Computed values

a study of an altermagnet's splitting in HSE06 (with r²SCAN+U's k-mesh correction) run on F3 Na1 Ni1 (Cmcm) (remark: from a coarse k-mesh) finished: average altermagnetic spin splitting (HSE06) = 0.003 eV
HSE06 hybrid DFT run on C1 Ca4 La2 Te5 (P-3m1) finished: calculated minimum direct band gap = 0.85 eV
PET-OMat, quasi-harmonic to first order (on a structure that the potential relaxed and DFT didn't) run on Mn1 Mo2 O7 (R-3) finished: mean linear thermal expansivity at room temperature calculated with a machine-learned force field (MLFF) = 28.5 ×10⁻⁶ K⁻¹, mean Grüneisen constant at room temperature using a machine-learned force field = 0.67, linear thermal expansion coefficient along the a axis at room temperature from a machine-learning potential = 54.7 ×10⁻⁶ K⁻¹, coefficient of thermal expansion in the b direction at room temperature calculated with a machine learning interatomic potential = 54.7 ×10⁻⁶ K⁻¹, MLIP-predicted c-axis CTE at room temperature = -23.9 ×10⁻⁶ K⁻¹
r²SCAN+rVV10 run on As1 F5 (P6_3/mmc) finished: cell volume per atom = 13.7 Å^3/atom; vs expt.: volume 15.42 Å³/atom (diffraction)
HSE06 hybrid DFT run on Br5 Na2 Pd1 (P-1) finished: calculated electronic band gap = 0.87 eV
r2SCAN meta-GGA run on Al3 Ce1 Zn6 (Cmcm) finished: theoretical density = 6.01 g/cm3, energy above the convex hull of competing phases = 81 meV atom⁻¹, cohesive energy Ec = 2.53 eV per atom, DOS at the Fermi level = 0.34 per eV per atom
r2SCAN meta-GGA run on CaNi2Bi2 (P4/nmm) finished: net spin moment = 0.00 μB per atom
DFT (PBE) run on Ir3 Mo1 (Pm-3m) finished: K0 = 335 GPa